Computed values

beta-GaO<sub>2</sub>H
functional: optB86b-vdW
computed band-gap energy: 3.21 eV
lab value: GaO2H (α, orthorhombic, Pnma): optical gap = 5.27 eV (direct allowed, sol-gel film on quartz annealed at 300 C, UV-VIS absorption)

KMn2AuAs2 (I4mm)
functional: r2SCAN+rVV10
computed band-gap energy: 0.73 eV

Zn3SiAs2Te2 (C2)
functional: hybrid DFT (HSE06)
computed band-gap energy: 1.65 eV

TiNa<sub>2</sub>O<sub>3</sub> (C2/c)
functional: r2SCAN+rVV10
computed band-gap energy: 4.14 eV

Ca4I3Cl5 (R3)
functional: G0W0 with spin-orbit coupling
computed band-gap energy: 6.60 eV

AlGaTe<sub>3</sub> (Cc)
functional: DD-r2SCANH with spin-orbit coupling
computed band-gap energy: 1.71 eV

Be<sub>2</sub>Li<sub>2</sub>SiTe<sub>5</sub> (C2)
functional: DFT (r2SCAN)
computed band-gap energy: 1.81 eV

Li2MgZrO4 (I-4m2)
functional: GW (G₀W₀@r2SCAN)
computed band-gap energy: 5.64 eV

BeAuScSe3 (P-3m1)
functional: hybrid DFT (HSE06)
computed band-gap energy: 1.47 eV

PbF2 (Fm-3m)
functional: hybrid DFT (HSE06)
computed band-gap energy: 5.73 eV
lab value: band gap = 5.0 eV (CaF2 type, approximate)

Mg2RhAs (Fm-3m)
functional: DFT (PBEsol)
computed band-gap energy: 0.00 eV

LuOCl (R-3m)
functional: hybrid DFT (HSE06)
computed band-gap energy: 6.09 eV

CuTe (F-43m)
functional: DFT (r2SCAN)
computed band-gap energy: 0.00 eV

GaZn<sub>4</sub>Cu<sub>5</sub> (R-3m)
functional: DFT (r2SCAN)
computed band-gap energy: 0.00 eV

alpha-Li<sub>3</sub>BN<sub>2</sub>
functional: DD-r2SCANH
computed band-gap energy: 5.88 eV

orthorhombic perovskite PbCsCl<sub>3</sub>
functional: hybrid DFT (HSE06)
computed band-gap energy: 3.13 eV

gamma-FeLiO<sub>2</sub>
functional: DFT (r2SCAN)
computed band-gap energy: 1.51 eV

PtBa<sub>2</sub>Rb<sub>2</sub> (R-3m)
functional: r2SCAN+rVV10
computed band-gap energy: 0.00 eV

Ca<sub>2</sub>NF (I4<sub>1</sub>/amd)
functional: hybrid DFT (HSE06)
computed band-gap energy: 2.85 eV

CaGeP<sub>2</sub>S<sub>6</sub> (P2<sub>1</sub>)
functional: hybrid DFT (HSE06)
computed band-gap energy: 3.15 eV

Cs<sub>2</sub>GeCl<sub>4</sub> (Pnma)
functional: DD-r2SCANH with spin-orbit coupling
computed band-gap energy: 5.63 eV

AgRb<sub>2</sub>Br<sub>3</sub> (Pnma)
functional: r2SCAN+rVV10
computed band-gap energy: 3.18 eV

paraelectric NbLiO<sub>3</sub>
functional: hybrid DFT (HSE06)
computed band-gap energy: 3.99 eV
lab value: NbLiO3 (R3c): optical gap = 3.8 eV (optical absorption)

AlPdZr<sub>4</sub> (I422)
functional: r2SCAN+rVV10
computed band-gap energy: 0.00 eV

In<sub>2</sub>AgSbBr<sub>6</sub> (Fm-3m)
functional: hybrid DFT (HSE06)
computed band-gap energy: 1.42 eV

Ti<sub>2</sub>PbCaO<sub>6</sub> (R3)
functional: G0W0 with spin-orbit coupling
computed band-gap energy: 3.85 eV

K2VO2N (Cmce), start: r²SCAN
functional: GW (G₀W₀@r2SCAN)
computed band-gap energy: 3.40 eV

AlSrSiH (P3m1)
functional: hybrid DFT (HSE06)
computed band-gap energy: 1.12 eV
lab value: optical gap = 0.63 eV (at an unstated temperature, by optical absorption)

Zr<sub>2</sub>CeO<sub>6</sub> (Pca2<sub>1</sub>)
functional: hybrid DFT (HSE06)
computed band-gap energy: 3.43 eV

Cs<sub>3</sub>AsO<sub>4</sub> (Imm2)
functional: PBE0
computed band-gap energy: 5.67 eV

MgBaH<sub>4</sub> (Cmcm)
functional: DD-r2SCANH with spin-orbit coupling
computed band-gap energy: 4.18 eV

RhInAg<sub>2</sub>F<sub>8</sub> (P2)
functional: hybrid DFT (HSE06)
computed band-gap energy: 3.42 eV